First-principles data

We ran HSEsol on CrRu₂Rh₆ in C2/m, #12 (+1.2% equibiaxial strain in (001)) and found that its mean atomic volume is 13.1 Å³/atom. We ran MACE-MPA-0 (machine-learned potential) on V₂CoAuNi₈ in P4̄m2, #115 and found that its mean atomic volume is 12.0 Å³/atom. When Si₂ZrGeO₈ in I4̄2m, #121 is calculated with GGA-PBEsol, the mean atomic volume is 9.6 Å³/atom. We ran PET-OMat-S (machine-learned potential) on Ca₂MnO₃ in Immm, #71 (+3.6% uniaxial deformation along [010]) and found that its mean atomic volume is 13.4 Å³/atom. When YScAlIn₃Te₆ in C2, #5 (40% unlike-species pairs, C2 ordering) is calculated with r²SCAN, the mean atomic volume is 31.5 Å³/atom. We ran r²SCAN on silver indium diselenide in R3̄m, #166 and found that its mean atomic volume is 22.6 Å³/atom. Measurements on AgInSe2 (I-42d) find a volume of 27.27 Å³/atom (diffraction). When TiMoMgC in P6₃mc, #186 is calculated with HSE, the mean atomic volume is 14.5 Å³/atom. We ran PET-OMAD-S (machine-learned potential) on KLiMoO4 in I-4 and found that its mean atomic volume is 18.8 Å³/atom. We ran LDA on SC16 gallium(III) arsenide (+2.4% equibiaxial strain in (001)) and found that its mean atomic volume is 21.0 Å³/atom. Experimentally, unstrained GaAs (F-43m) has a volume of 22.59 Å³/atom (diffraction). When potassium magnesium phosphate in P2₁/c, #14 is calculated with PET-OMAD-S (machine-learned potential), the mean atomic volume is 14.8 Å³/atom. We ran HSE on Y₃PdNiCuSi₃ in P6̄, #174 (+2.4% equibiaxial strain in (0001)) and found that its mean atomic volume is 18.2 Å³/atom. We ran SevenNet-l3i5 (machine-learned potential) on Zn₇Cu in Fmmm, #69 (-4.5% equibiaxial strain in (010)) and found that its mean atomic volume is 14.0 Å³/atom. We ran GGA-PBEsol on La₄Co₂Cu in R3̄m, #166 and found that its mean atomic volume is 23.5 Å³/atom. We ran r²SCAN on Ta₃O₈ in Pmma, #51 and found that its mean atomic volume is 13.4 Å³/atom. As measured, it has a volume of 13.02 Å³/atom (diffraction). We ran r²SCAN0 on disodium oxide in Fd3̄m, #227 and found that its mean atomic volume is 40.6 Å³/atom. In experiments on Na2O (Fm-3m), the volume is 14.25 Å³/atom (diffraction). When lead monoxide in Pm3̄m, #221 is calculated with B1WC, the mean atomic volume is 15.5 Å³/atom. Experiment gives PbO (P4/nmm) a volume of 19.88 Å³/atom (300 K, diffraction).